DFT results

According to HSE06+D3(BJ), ordered Cd$_{0.2}$Hg$_{0.8}$Te (I$\bar{4}$m2, no. 119) (+1.5% (100) biaxial strain) (remark: doubtful: the step to a band edge, which was taken from another method's bands, may not hold here) has a calculated electronic band gap of 0.00 eV. Experiment gives unstrained Cd0.2Hg0.8Te (alloy, F-43m) a band gap of 0.16 eV (298 K, optical absorption). At the DFT-LDA level, ordered Sc$_{0.5}$In$_{0.5}$N (R$\bar{3}$m, no. 166) (-2.25% [0001] uniaxial strain) shows a cell volume per atom of 11.5 Å³ per atom. At the HSE06@PBE level, BaPSe$_{3}$ (P2$_{1}$/c, no. 14) (+1.6% [001] uniaxial strain) shows a calculated minimum direct band gap of 3.132 eV. According to r2SCAN meta-GGA, Li$_{8}$GeO$_{6}$ (P6$_{3}$cm, no. 185) (uniaxial ε_[1$\bar{1}$00] = +4.5%, ε$_{⊥}$ = 0) has an electron band mass of 0.60 m_0. At the SCAN level, Li6CoO4 (P42/nmc) shows a total magnetic moment per atom of 0.27 μB/atom. At the r2SCAN+D3(BJ) level, TiBr4 (C2/c) (+1.2% biaxial strain in the (001) plane) shows a first-shell Ti bond distance (max.) of 2.732 Å and a lattice strain perpendicular to the (001) planes of -0.397 %. According to GGA-PBE, NbTa$_{5}$P$_{6}$ (P$\bar{6}$, no. 174) has a cell volume per atom of 18.2 Å³ per atom. According to GGA-PBEsol, CdZn4O5 (Cm) (-1.6% biaxial strain in the (001) plane) (remark: doubtful: the gap is so narrow that the bands may be inverted) has a hole conductivity effective mass (directional harmonic mean) of 0.164 m_0. According to HSE06 hybrid DFT, a free-standing 2D crystal of ReMo$_{2}$NbS$_{8}$ (+1% in-plane biaxial strain) has an ionization potential (IP) of 5.97 eV. According to MACE-MPA-0 (machine-learned potential), ZnEuS$_{2}$ (R$\bar{3}$m, no. 166) has an incompressibility of 65 GPa. At the GFN1-xTB (tight binding) level, Ge$_{2}$SiC (P$\bar{4}$m2, no. 115) (-2% (100) biaxial strain) shows a density of electronic states g(E) within roughly 0.2 eV on either side of the Fermi level of 0.114 states/eV per atom, a strain energy per atom of 7.850 meV per atom and a mean biaxial stress (tension positive) of -3.467 GPa. At the GGA-PBEsol level, tin dioxide (SnO$_{2}$) (P6$_{2}$22, no. 180) shows a softest optical mode frequency at q = 0 (negative if unstable) of -94.60 cm⁻¹ and an average high-frequency dielectric constant of 3.056. Measurements on SnO2 (rutile, P42/mnm) find an electronic permittivity of 3.92 (low temperature). According to GGA-PBE, RuTlK$_{2}$F$_{6}$ (Fm$\bar{3}$m, no. 225) has a ρ$_{calc}$ of 4.212 g/cc, a mean distance to the closest neighbouring atom of 2.326 Å, a lattice constant a of 9.224 Å and a Ru-site bond length averaged over the 6 nearest neighbours of 2.017 Å. According to GGA-PBEsol, CuCa$_{2}$ (Pnma, no. 62) (+2.4% [100] uniaxial strain) has a lattice constant a of 6.089 Å, a cell parameter along the b axis of 4.087 Å, a c of 14.19 Å, a ρ$_{calc}$ of 2.703 g/cc, a mean distance to the closest neighbouring atom of 2.794 Å and a distance from calcium to the closest atom in its first coordination shell of 2.944 Å. According to DFT-LDA, AlY$_{2}$ScO$_{6}$ (R3, no. 146) (in the ScIn$_{2}$AlO$_{6}$ lattice) has an electron band mass of 1.59 m_0. At the MACE-MPA-0 (machine-learned potential) level, NbBiY$_{2}$O$_{7}$ (Imma, no. 74) (remark: without LO-TO splitting) shows a highest-frequency Γ mode without LO–TO splitting of 911 cm⁻¹. According to HSE06@PBE, Li$_{2}$SbOF$_{5}$ (P3$_{1}$, no. 144) (+1.6% (0001) biaxial strain, out-of-plane dimension fixed) has a calculated electronic band gap of 4.52 eV. At the GGA-PBE level, LuHf (P$\bar{6}$m2, no. 187) shows a formation energy of 0.08 eV/atom. At the GGA-PBE level, Al$_{2}$CuAg (P$\bar{3}$m1, no. 164) shows a softest optical mode frequency at q = 0 (negative if unstable) of 108.9 cm⁻¹. At the GGA-PBE level, fcc indium shows a ρ$_{calc}$ of 7.003 g/cc, a mean distance to the closest neighbouring atom of 3.377 Å, a lattice constant a of 4.775 Å and an In-site bond length averaged over the 12 nearest neighbours of 3.377 Å. Measurements on In (I4/mmm) find a density of 7.36 g/cm³ (273 K). According to PBE+D3, ordered Ga$_{0.5}$Al$_{0.5}$N (P3m1, no. 156) has a softest optical mode frequency at q = 0 (negative if unstable) of 180.2 cm⁻¹. According to GGA-PBE, a free-standing 2D crystal of hafnia (HfO$_{2}$) has an ionization potential (IP) of 6.67 eV. According to PBE+D3(BJ), Mg$_{3}$SbBi (P3m1, no. 156) (+1.6% (0001) biaxial strain) has a calculated electronic band gap of 0.00 eV. According to EAM (force field), copper (Cu) (Cmcm, no. 63) has a cell volume per atom of 12.4 Å³ per atom. In the lab, Cu (Fm-3m) shows a volume of 11.83 Å³/atom (diffraction).